Computed values

With WC, we obtain for MnCoAl<sub>2</sub> (space group #123) a N(E) within ~0.2 eV of E<sub>F</sub> of 0.671 states/eV per atom, a ⟨v<sub>F</sub>⟩ of 2.991 10⁵ m/s, a spin polarization P close to the Fermi level of -65.95 %, a highest spin moment of any atom of 1.566 Bohr magnetons, a magneto-crystalline anisotropy energy per atom (positive values indicate an easy axis) of -0.059 meV atom⁻¹ and a K<sub>u</sub> of -0.789 MJ/m³.

With PBEsol, we obtain for TlAu<sub>2</sub>BiCl<sub>6</sub> (space group #148) (remark: doubtful: it relaxed to a cell whose proportions differ from the given one's by over 8%) an enthalpy of formation of -0.57 eV per atom.

With PBEsol, we obtain for BaPdSe<sub>2</sub>O<sub>6</sub> (space group #15) a computed energy band gap of 1.71 eV. When it is measured, the band gap is 2.15 eV (powder, diffuse reflectance absorption edge).

Calculations on CoTi<sub>2</sub>S<sub>4</sub> (space group #12) (pressurized to 6 GPa) with r2SCAN yield a cell parameter a of 12.26 angstrom, a unit-cell edge length b of 3.312 angstrom, a length of lattice vector c of 5.721 angstrom, a ρ of 4.540 g/cm^3, a mean nearest-neighbour distance of 2.303 angstrom and a minimum first-shell coordination distance d<sub>min</sub> of Ti of 2.375 angstrom. Measurements on CoTi2S4 (C2/m) find b = 3.404 Å (neutron powder diffraction, on the paper's own axes).

With r2SCAN, we obtain for Cd<sub>8</sub>SeTe<sub>7</sub> (space group #42) an enthalpy of formation of -0.58 eV per atom.

With r2SCAN, we obtain for La<sub>2</sub>CuO<sub>4</sub> (space group #64) a N(E) within ~0.4 eV of E<sub>F</sub> of 0.143 states/eV per atom.

Calculations on CrCo<sub>8</sub> (space group #139) (+2.4% axial strain along [100] at fixed cross-section) with PBEsol (remark: doubtful) yield a magnetic moment of 0.99 μ_B/atom.

Calculations on Cu<sub>6</sub>InSn (space group #187) (biaxially strained by +0.75% in the (0001) plane) with PBEsol yield a N(E) within ~0.2 eV of E<sub>F</sub> of 0.308 states/eV per atom, a strain energy E<sub>s</sub> of 0.733 meV atom⁻¹ and an average in-plane stress (tensile positive) of 1.296 GPa.

Calculations on Zr<sub>3</sub>Co<sub>4</sub>Ge<sub>4</sub> (space group #71) with SevenNet-l3i5 (machine-learned potential) yield a mean atomic volume of 15.2 Å^3/atom.

Calculations on HfTiZr<sub>2</sub>Ta<sub>4</sub>Ge<sub>4</sub> (space group #99) (+2% axial strain along [100] at fixed cross-section) with r2SCAN yield a N(E) within ~0.4 eV of E<sub>F</sub> of 0.501 states/eV per atom, a strain energy E<sub>s</sub> of 4.264 meV atom⁻¹ and a uniaxial tensile stress (negative in compression) of 3.973 GPa.

With N12, we obtain for LiMgAg<sub>2</sub>Au<sub>3</sub> (space group #5) a N(E) within ~0.2 eV of E<sub>F</sub> of 0.248 states/eV per atom.

With optB88-vdW, we obtain for Mn5Fe2Ni3 (space group P4/mmm) a computed energy band gap of 0.00 eV.

With vdW-DF3-opt2, we obtain for Pb6IrO (space group P-31m) a N(E) within ~0.2 eV of E<sub>F</sub> of 0.653 states/eV per atom.

With MS0, we obtain for AlSe (space group #139) (in the InSe lattice) a computed energy band gap of 0.67 eV.

Calculations on beta-HgS with r2SCAN+D3(BJ) yield an enthalpy of formation of -0.24 eV per atom. In experiments on it, the formation enthalpy is -53.97 kJ/mol (black, 298.16 K).

Calculations on SrMgBi<sub>4</sub>O<sub>8</sub> (space group #8) with MACE-MPA-0+D3(BJ) (machine-learned potential) yield a mean atomic volume of 17.3 Å^3/atom.